formula	space group	case	functional	mean atomic volume [Å³ per atom]	measured
Sn2Ge3Si3	Pm, monoclinic	(001) plane strained biaxially by +1.2%	PBE	26	-
Hg4TeSe2S	P-42m, tetragonal	-	PW91	32	-
In6AlPAs6	Cm, monoclinic	(010) plane strained biaxially by +1%	r2SCAN	28	-
cubic InP	F-43m, cubic	-	PBEsol	25	volume = 25.41 Å³/atom (diffraction)